SevenNet-l3i5 (machine-learned potential) predicts that TaTi3V6W2 intermetallic in R-3m, No. 166 (R-3m-ordered, unlike-pair fraction 50%) has a transverse speed of sound in a polycrystal of 2.198 km/s and an elastic Debye temperature of 296.7 K.
rev-vdW-DF2 predicts that niobium(IV) selenide in P6_3/mmc, No. 194 (-1% isotropic strain within the (0001) plane) has a density of states within about 0.4 eV of the Fermi level of 0.608 states/eV per atom, an energy relative to the unstrained cell of 2.480 meV/atom and a mean in-plane stress, positive in tension of -1.847 GPa.
r2SCAN+rVV10 gives ZrTiV3Co intermetallic in R3m, No. 160 a volume of 14.8 Å³/atom.
AM05 gives Pd3Ni5 intermetallic in P4/mmm, No. 123 a net moment of 0.55 μB/atom.
r2SCAN meta-GGA predicts that Cs2RbTaS2Se2 in P2, No. 3 has a hole mass (harmonic mean over directions) of 1.901 m_e and an energy relative to the Fmm2 order of -2.431 meV/atom.
r2SCAN meta-GGA predicts that Na5AgAs2S8 in Pm, No. 6 (remark: doubtful) has a mean electron mass of 0.46 m_e.
GGA-PBEsol gives CoRu8 in I4/mmm a density of 12.28 g/cm³, a mean distance to the nearest neighbour of 2.623 Å, a lattice constant a of 7.923 Å, a lattice constant c of 3.736 Å and a mean distance from the Ru site to its 12 nearest neighbours of 2.643 Å.
GGA-PBEsol predicts that the scandium tin nitride ScSnN2 in P4/mmm, No. 123 has a volume of 12.4 Å³/atom.
B3LYP predicts that cubic inverse perovskite Ca3GeO (at 4 GPa) has an onset of strong absorption (10 per μm) of 1.417 eV, a reflectance at 589 nm of 33.50 %, a refractive index at 589 nm of 3.334, an extinction coefficient at 589 nm of 1.127, a refractive index at 193 nm of 1.176 and an extinction coefficient at 193 nm of 2.006.
r2SCAN meta-GGA predicts that the magnesium mercury zinc sulfide Mg2HgZnS4 in Cm, No. 8 (+3% isotropic strain within the (010) plane) has an onset of strong absorption (10 per μm) of 2.845 eV, a reflectance at 589 nm of 19.73 %, a refractive index at 589 nm of 2.585, an extinction coefficient at 589 nm of 0.173, a refractive index at 193 nm of 2.402 and an extinction coefficient at 193 nm of 1.501.
TASK predicts that Na8Mo2N4SO3 in P1, No. 1 has a computed band gap of 3.43 eV.
GGA-PBEsol gives Nb2Rh in Fmmm a transverse speed of sound in a polycrystal of 2.394 km/s and an elastic Debye temperature of 318.1 K.
GGA-PBEsol predicts that HfPdCuIn intermetallic in F-43m, No. 216 has a lowest optical phonon at the zone centre (negative if imaginary) of 115.8 cm⁻¹.
GGA-PBEsol predicts that Rb2LiMnH6 in P-3m1 has a volume of 14.4 Å³/atom.
r2SCAN+D3(BJ) predicts that auric chloride in P2_1/c, No. 14 has a volume of 25.9 Å³/atom. In the lab, it shows a volume of 26.81 Å³/atom (diffraction).
DFT-LDA gives Fe7Si in I4/mmm a net moment of 1.54 μB/atom.
GGA-PBEsol predicts that Tl2CdSiS4 in I-42m, No. 121 (in the Tl2CdGeS4 lattice) has an elastic Debye temperature of 165.5 K.
HSE06 hybrid DFT predicts that Mn6Te5S in R3, No. 146 (uniaxially strained by +0.8% along [11-20]) has a lattice constant a of 7.065 Å, a lattice constant c of 19.76 Å, a density of 5.799 g/cm³, a mean distance to the nearest neighbour of 2.772 Å, a shortest distance from Te to its first shell of neighbours of 2.834 Å and a longest distance from Te to its first shell of neighbours of 3.058 Å.
DFT-LDA predicts that Mn2Zr2CSn2 in I4/mmm, No. 139 has a computed band gap of 0.00 eV.
SevenNet-0 (machine-learned potential) gives CrPt2 intermetallic in Cmcm, No. 63 a bulk modulus of 219 GPa.
r2SCAN meta-GGA gives Ca4AgPd3Zn2 intermetallic in C2, No. 5 a volume of 21.8 Å³/atom.
DFT-LDA predicts that the barium zinc antimonide BaZnSb2 in P4/nmm, No. 129 has a density of states within about 0.2 eV of the Fermi level of 0.176 states/eV per atom.
rev-vdW-DF2 gives bismuth orthotantalate in C2/m, No. 12 an energy of formation of -2.08 eV/atom.
GGA-PBEsol predicts that the lithium samarium gold phosphide LiSmAu2P2 in P-3m1, No. 164 has a density of 9.553 g/cm³, a mean distance to the nearest neighbour of 2.590 Å, a lattice constant a of 4.180 Å, a lattice constant c of 7.046 Å and a mean distance from the Au site to its 7 nearest neighbours of 2.683 Å.
GGA-PBEsol gives the hafnium titanium iridium oxide Hf2TiIrO8 in C2/m, No. 12 a net moment of 0.08 μB/atom.
r2SCAN+D3(BJ) gives C12H10P2Te2 in P1, No. 1 (at 2 GPa) a computed smallest direct gap of 0.822 eV.
r2SCAN meta-GGA predicts that CsRbK2Ca4P4 in I4mm, No. 107 has a volume of 32.8 Å³/atom.
vdW-DF3-opt2 predicts that MgAu5Ag2 in I4/mmm has an energy of formation of -0.24 eV/atom.
RS-DDH predicts that SrPbBi4O8 in Cm has a computed smallest direct gap of 3.524 eV.
MS0 gives Zr3NO in R-3, No. 148 an energy of formation of -1.88 eV/atom.
GGA-PBEsol gives a sheet of Bi2O2ClBr (-1% biaxial strain in its plane) (remark: doubtful) an electron affinity of 4.63 eV.
PBEsol+DMFT gives ZrNiAs in Cmcm (+1.6% biaxial strain in the (001) plane, other dimensions held) a largest lasting moment of a d shell in the paramagnet of 0.067 μB, a largest instantaneous moment of a d shell of 1.045 μB and a mass enhancement of the quasiparticles of 1.123.